DFT results

Formula & Symmetry & Functional & Atomic volume [Å^3/atom] & measured \\
\hline
NaLiV2O6 & C2/c & DFT-r2SCAN & 12.5 & volume 13.27 Å³/atom (diffraction) \\